1. triclinic TbMo5ReSe2S6 [P1, triclinic]: DFT-r2SCAN atomic volume 19.5 A^3/atom
2. tetragonal KPo4Te3 [P4/mmm, tetragonal]: r²SCAN+rVV10 atomic volume 35.6 A^3/atom
3. SrCuBS4 [I-4]: DFT-r2SCAN atomic volume 20.0 A^3/atom
4. As2S3 [Pmn21]: r²SCAN+rVV10 atomic volume 26.3 A^3/atom [experimental value: As2S3 (P21/c): volume = 23.14 Å³/atom (diffraction)]